Computed values

formula, space group, functional, remark, result, expt.
CuMnSe4Sn, "Imma, no. 74", r²SCAN, -, unsigned quadrupole coupling constant (QCC) of Mn 5.61 MHz; highest Mn NQR frequency 1.67 MHz; EFG Vzz (Sn) -2.84 ×10²¹ V/m²; Sn-site field-gradient asymmetry parameter 0.34, -
Co7Cr, "P-6m2, no. 187", r²SCAN, -, free-carrier plasma frequency 4.31 eV; rms electron group velocity at EF 3.06 ×10⁵ m/s; ρ0 × λ 9.68 ×10⁻¹⁶ Ω m²; minimum plasma energy ħω_p 3.50 eV; maximum plasma frequency 5.60 eV; resistivity scaling figure of merit ρλ for the best axis 5.62 ×10⁻¹⁶ Ω m², -
AgMgSn2Sr, "I-4m2, no. 119", r²SCAN, "metallic, and in good metals electrons carry most of the heat", "electronic contribution to the thermal conductivity (WF law, PBEsol, 300 K) 52 W m-1 K-1; K/G 1.85; longitudinal sound velocity 3.84 km s⁻¹; transverse acoustic velocity 2.15 km s⁻¹; average sound velocity 2.39 km s⁻¹; ΘD 239 K; minimum phonon thermal conductivity 0.51 W m-1 K-1", -
CdF6InSi, "C2, no. 5", r²SCAN, -, cell volume per atom 14 A^3/atom, -
C4H14I6N2Pb, "P21/c, no. 14", r2SCAN+rVV10, -, E_f -0.3 eV atom⁻¹, -
CsPaH2Cl8, P-1, r2SCAN+rVV10, -, shear elastic modulus 6.5 GPa; elastic modulus 16.5 GPa; Poisson's ratio 0.26; volumetric mass density 3.36 g/cm³; bulk modulus B 11.5 GPa; A^U 1.2, -
Fe6Ge6Yb, "P6/mmm, no. 191", r²SCAN, -, average interband ε₂ between 800 and 2500 nm 40, -
Al2Eu2Ge4Sr, "C2/m, no. 12", r²SCAN, -, average Bader volume per Sr atom 20.2 Å^3; average Bader volume per Eu atom 20.8 Å^3; average Bader volume per Al atom 10.5 Å^3; average Bader volume per Ge atom 32.0 Å^3, -
Zr3CoN, Cmcm, r2SCAN with spin–orbit coupling, -, μ_orb of Co (spins ∥ a) 0.049 Bohr magnetons; m_orb(Co) for M ∥ b 0.052 Bohr magnetons, -
LaPtGaSi, Cmcm, r²SCAN, -, small-sphere absorption in water over the 400–700 nm range 19 μm²/μm³; small-sphere absorption in water over the 700–1350 nm range 6.9 μm²/μm³, -
Cu3S2TaTe2, "Cmm2, no. 35", HSE06, -, calculated energy band gap 1.9 eV, -
Al8CuY2, "P4/mmm, no. 123", r²SCAN, -, E_f -0.3 eV atom⁻¹, -
Sb2O3, P21/c, r²SCAN, -, cell volume per atom 18 A^3/atom, Sb2O3 (Fd-3m): volume = 17.10 Å³/atom (diffraction)
C8H12N2S4, "P21/c, no. 14", HSE06, -, calculated minimum direct band gap 4.85 eV; calculated E_gap with SO coupling 4.85 eV, -
LaO6SrTi2, "I-42m, no. 121", r2SCAN+U, -, reflectivity for light of wavelength 450 nm 12 %; reflectivity for light of wavelength 550 nm 10 %; reflectivity for light of wavelength 633 nm 8 %; reflectivity for light of wavelength 650 nm 8 %, -
B2CaS4, "R-3, no. 148", r²SCAN, -, stiffness coefficient c11 84.6 GPa; stiffness coefficient c12 37.6 GPa; stiffness coefficient c13 8.7 GPa; stiffness coefficient c33 36.9 GPa; stiffness coefficient c44 3.0 GPa; stiffness coefficient c14 -1.2 GPa, -
Mn(SeO4)2, C2/m, r2SCAN+rVV10, -, K0 23 GPa, -
Ca2LaMg5, "I4/mmm, no. 139", r²SCAN, "metallic, and in good metals electrons carry most of the heat", K/G 1.79; longitudinal sound velocity 4.71 km s⁻¹; transverse acoustic velocity 2.66 km s⁻¹; average sound velocity 2.96 km s⁻¹; ΘD 287 K; minimum phonon thermal conductivity 0.59 W m-1 K-1, -
AuBiSSe, "R3m, no. 160", r2SCAN+rVV10, -, stiffness coefficient c11 51.4 GPa; stiffness coefficient c12 31.8 GPa; stiffness coefficient c13 55.5 GPa; stiffness coefficient c33 159 GPa; stiffness coefficient c44 1.0 GPa; stiffness coefficient c14 2.7 GPa, -
Mg2PN3, Cmc21, r²SCAN, -, EFG Vzz (Mg) 0.97 ×10²¹ V/m²; Mg-site field-gradient asymmetry parameter 0.74; unsigned quadrupole coupling constant (QCC) of Mg 4.66 MHz; highest Mg NQR frequency 1.29 MHz; EFG Vzz (P) -4.21 ×10²¹ V/m²; P-site field-gradient asymmetry parameter 0.81, -
AgAu2Mg2Sc2Zn, "P-4m2, no. 115", r²SCAN, -, Fermi-level density of states g(EF) in the presence of SOC 0.52 per eV per atom, -
Ni4Pt7, P-1, r²SCAN, -, cell volume per atom 14 A^3/atom, -
Cr12Ga2S24Zn3, "I-4m2, no. 119", r²SCAN, -, NV (300 K) 3.1e+20 cm^-3; VB1–VB2 splitting in the spin channel of the VBM 0.00 eV; depth of the opposite-spin valence-band top below the VBM 0.35 eV, -
Ir3Nb2Zr3, "P63/mcm, no. 193", r²SCAN, -, imaginary part of the dielectric constant due to interband transitions at 3 eV 19; imaginary part of the dielectric constant due to interband transitions at 5 eV 13, -